When the cesium potassium oxide CsKO in F-43m is calculated with HSE06, the computed maximum gap around the Fermi energy is 3.238 eV and the computed energy gap between occupied and unoccupied states is 3.238 eV.
We ran PBEsol on a (001) slab of BaSn intermetallic in Cmcm (thickness t = 9.5 Å) and found that its N(E) within ~0.2 eV of E_F is 0.921 states/eV per atom.
When a (11-20) slab of zinc platinum arsenide ZnPtAs2 in R3m (thickness t = 8.2 Å) is calculated with SevenNet-l3i5 (machine-learned potential), the E_surf is 0.02 J/m^2.
We ran PBEsol on the (001) surface of HfTiO4 in P2/c (7.6 Å film) and found that its VBM depth below vacuum is 6.07 eV.
When a (010) slab of Te2GeO6 in P2_1/c (thickness t = 13.8 Å) is calculated with PBEsol, the E_surf is 0.80 J/m^2.
We ran PBE on LiIO3 in P63 and found that its mean electronic dielectric constant ε_∞ is 3.639, its static refractive index n(0) averaged over directions is 1.908 and its extraordinary minus ordinary refractive index is -0.141. Experiment gives it an electronic permittivity of 3.61 (in the basal plane, measured optical dielectric tensor), a refractive index of 1.86 (single crystal) and a size of the birefringence of 0.15 (α, single crystal, approximate, no - ne).
When a (11-20) slab of ordered In0.75Al0.25P in P3m1 (thickness t = 6.1 Å) is calculated with HSE06@PBE, the VBM depth below vacuum is 5.97 eV.
When a neutral Se-on-S antisite (site 1 of 4) in Sn2S2SeTe in P3m1 (36-atom cell) is calculated with r²SCAN+rVV10, the N(E) within ~0.4 eV of E_F is 0.185 states/eV per atom.